DFT results

Crystal & Space group & System & Theory & Remark & Result & observed \\
\hline
RbAgC2 & P4/mmm & - & LDA & - & lowest optical phonon at the zone centre (negative if imaginary) 52.48 cm⁻¹ & - \\
SSeSi & Cmmm & at 2 gigapascals & rev-vdW-DF2 & - & lowest optical phonon at the zone centre (negative if imaginary) 59.62 cm⁻¹ & - \\
Rb2CaCl2I2 & I4/mmm & at 6 GPa & r²SCAN & - & volume 31.2 Å³/atom & - \\
YRh2NiB & P4/mmm & - & PBEsol & - & density of states within about 0.2 eV of the Fermi level 0.064 states/eV per atom & - \\
intermetallic NiBiIn4 & P4/mmm & - & HSE06 & - & density of states within about 0.4 eV of the Fermi level 0.398 states/eV per atom & - \\
ruthenium tantalum oxide (RuTaO4) & I41md & - & PBEsol & - & calculated band gap 0.00 eV & - \\
CsLuSTe & R3m & - & PET-OMat-S (machine-learned potential) & - & elastic constant C44 20.31 GPa; Poisson's ratio (Hill average) 0.247; longitudinal speed of sound in a polycrystal 3.251 km/s; transverse speed of sound in a polycrystal 1.885 km/s; elastic Debye temperature 194.0 K & - \\
intermetallic MgZrAuZn & F-43m & - & PBEsol & - & bulk modulus 112 GPa & - \\
magnesium silver chloride (MgAgCl3) & R-3 & (0001)-plane biaxial strain: +4.5%, cell clamped out of plane & r2SCAN+D3(BJ)-ATM & - & energy relative to the unstrained cell 24.22 meV/atom; mean in-plane stress, positive in tension 2.941 GPa & - \\
C2MgMnO6 & R-3 & -1.5% (10-10) biaxial strain & PBEsol & without LO-TO splitting & highest zone-center phonon frequency 1435 cm-1 & - \\
palladium nickel boride (PdNiB2) & Pmn21 & - & PET-OMat-S (machine-learned potential) & - & shear modulus (Hill average) 60.36 GPa; Young's modulus (Hill average) 165.7 GPa; Poisson's ratio (Hill average) 0.372; longitudinal speed of sound in a polycrystal 5.982 km/s; transverse speed of sound in a polycrystal 2.696 km/s; elastic Debye temperature 429.9 K & - \\
HfNb2Si2C5 & P3m1 & - & PBEsol & - & lowest optical phonon at the zone centre (negative if imaginary) 36.90 cm⁻¹ & - \\
CaGa4O7 & C2/c & - & r²SCAN & - & mean distance from Ga to its 4 nearest neighbours 1.845 Å & - \\
intermetallic SrMgAl2 & R3m & - & PBEsol & - & lowest optical phonon at the zone centre (negative if imaginary) 73.89 cm⁻¹ & - \\
4H-tin(IV) sulfide & - & -3.6% axial strain in the [11-20] direction & rev-vdW-DF2 & - & energy relative to the unstrained cell 11.55 meV/atom; uniaxial stress, positive in tension -4.509 GPa & - \\
K2O5S2 & P21/m & -0.75% (001) biaxial strain & HSE06 & - & longest distance from K to its first shell of neighbours 3.022 Å; strain normal to the (001) plane 0.891 % & - \\
C4HfSi3 & Amm2 & - & GFN1-xTB (tight binding) & - & bulk modulus 167 GPa & - \\
intermetallic ScZrRuFe & F-43m & - & MACE-MPA-0 (machine-learned potential) & without LO-TO splitting & highest zone-center phonon frequency 234 cm-1 & - \\
intermetallic BeNbOsGa & F-43m & - & r²SCAN & - & lowest optical phonon at the zone centre (negative if imaginary) 166.0 cm⁻¹ & - \\
intermetallic LiBaGaBi2 & I-4m2 & - & PBEsol & - & volume 29.1 Å³/atom & - \\
niobium gallium carbide (Nb3GaC2) & P63/mmc & - & PBEsol & without LO-TO splitting & highest zone-center phonon frequency 655 cm-1 & - \\
BaSr3Bi2O & Immm & - & r²SCAN & doubtful: the cell and its end members may not have kept one structure & energy of mixing from Ba4Bi2O and Sr4Bi2O in the I4/mmm structure 56.60 meV/atom & - \\
4H-Ag & P63/mmc & +2.4% uniaxial strain along [11-20] & r²SCAN & - & lattice constant a 2.905 Å; lattice constant c 9.387 Å; density 10.27 g/cm³; mean distance to the nearest neighbour 2.889 Å; shortest distance from Ag to its first shell of neighbours 2.889 Å; longest distance from Ag to its first shell of neighbours 2.980 Å & unstrained Ag (P63/mmc): a = 2.886, c = 10 Å (diffraction); unstrained Ag (phase not stated): density 10600 kg/m³, or 10.6 g/cm³ (100 K) \\
ordered AgInSe0.5S1.5 & C2 & (001)-plane biaxial strain: +1.5%, cell clamped out of plane & r²SCAN & - & energy relative to the unstrained cell 4.180 meV/atom; mean in-plane stress, positive in tension 1.704 GPa & - \\